MoSSe, two-dimensional structure by GFN1-xTB (tight binding) → electron effective mass 0.56 m_0
hexagonal ordered Hf0.5Zr0.5 [P-6m2, no. 187], +1% isotropic strain within the (0001) plane by revPBE → mean atomic volume 23.7 A^3/atom
monoclinic AlBP2 [Pm, no. 6], -0.5% [001] uniaxial strain by mBJ → theoretical lowest direct bandgap 1.465 eV
h-BN [P63/mmc] by LDA → mean atomic volume 8.8 A^3/atom; vs experiment: volume = 9.04 Å³/atom (diffraction)
cubic germanium telluride [Fm-3m, no. 225] by LAK → theoretical lowest direct bandgap 0.203 eV
alpha-quartz silica, +2% isotropic strain within the (0001) plane by PBE → min. optical phonon freq. at Γ (imag. as negative) 94.49 1/cm, average high-frequency dielectric constant 2.375; vs experiment: unstrained SiO2 (α-quartz, P3121): electronic permittivity = 2.4
tetragonal Pb2SnTi3O9 [P4/mmm, no. 123], at a pressure of 2 GPa by PBE → theoretical E_gap 1.33 eV
tetragonal Co3Pt2Ni3 [P-4m2, no. 115], -0.8% isotropic strain within the (001) plane by LDA → D(E) averaged from about 0.2 eV below to about 0.2 eV above EF 1.323 states/eV per atom, DOS spin polarization near EF -46.85 %, highest spin moment of any atom 1.562 μ_B, strain energy Es 1.291 meV per atom, mean biaxial stress (tension positive) -2.549 GPa
trigonal Cd3SnS2Se2 [P3m1, no. 156] by MACE-MPA-0 (machine-learned potential) → ΔHf -0.53 eV atom⁻¹
rock-salt yttrium monoselenide by LAK → ΔHf -1.84 eV atom⁻¹
trigonal HfSSe [P3m1, no. 156], +1.5% [1-100] uniaxial strain by PBE+D3(BJ) → min. optical phonon freq. at Γ (imag. as negative) 107.2 1/cm
NbSnS3Se [P3m1] by PBE+D3(BJ) → D(E) averaged from about 0.2 eV below to about 0.2 eV above EF 0.381 states/eV per atom
trigonal ZrCrN2 [P-3m1, no. 164], at the lattice parameters of ZrMoN2 by HSEsol → highest spin moment of any atom 2.436 μ_B
monoclinic TaMo7 [C2/m, no. 12] by MACE-MPA-0 (machine-learned potential) (remark: without LO-TO splitting) → highest Γ-point phonon frequency 244 1/cm
cubic IrNiSi [F-43m, no. 216], at the lattice parameters of CoNiSi by SevenNet-l3i5 (machine-learned potential) → C11 520.0 GPa, C12 474.9 GPa, C44 -5.91 GPa
orthorhombic ordered Mg0.75Zn0.25O [Cmmm, no. 65], -1.6% [010] uniaxial strain by LAK → electron effective mass 0.33 m_0
cubic IrCoAl2 [Fm-3m, no. 225], +2% [111] uniaxial strain by PBEsol → unit-cell parameter a 5.869 Å, mass density 10.03 g/cm3, nearest-neighbor distance averaged over all atoms 2.525 Å, minimum first-shell distance around Al 2.523 Å, maximum first-shell bond length around aluminum 2.595 Å, mean strain normal to the load axis -0.478 %
InGaZnO4 [R3m] by HSE06 → theoretical lowest direct bandgap 3.099 eV; vs experiment: InGaZnO4 (R-3m): band gap = 3.5 eV (single crystal)
tetragonal ordered SnZr0.5Ti0.5O3 [P4mm, no. 99] by PBE → unit-cell parameter a 5.569 Å, unit-cell parameter c 4.613 Å, mass density 5.485 g/cm3, nearest-neighbor distance averaged over all atoms 2.005 Å, minimum first-shell distance around O 1.717 Å, maximum first-shell bond length around oxygen 2.111 Å
monoclinic ordered Sn0.5Ge2Si0.5N4 [Pm, no. 6], -0.8% [100] uniaxial strain by MACE-MPA-0+D3(BJ) (machine-learned potential) → mean atomic volume 12.7 A^3/atom
In3GaP4 [R3m], +1% uniaxial strain along [0001] by PBE → strain energy Es 0.785 meV per atom, longitudinal stress in uniaxial tension (+) or compression (−) 1.070 GPa
InN [P-6m2] by GFN1-xTB (tight binding) (remark: doubtful: the cell is unstable against strain in DFT) → modulus of rigidity (Hill average) 21.18 GPa, Hill-averaged Young's modulus 59.55 GPa, νH 0.406
HfNbTi2O8 [Pmmm], at 16 GPa by TPSS → D(E) averaged from about 0.4 eV below to about 0.4 eV above EF 0.356 states/eV per atom
tetragonal ordered Sn0.5Si0.5O2 [I-4, no. 82], +1% isotropic strain within the (110) plane by PBEsol → min. optical phonon freq. at Γ (imag. as negative) 114.6 1/cm, average high-frequency dielectric constant 2.614, polarization-averaged long-wavelength refractive index 1.617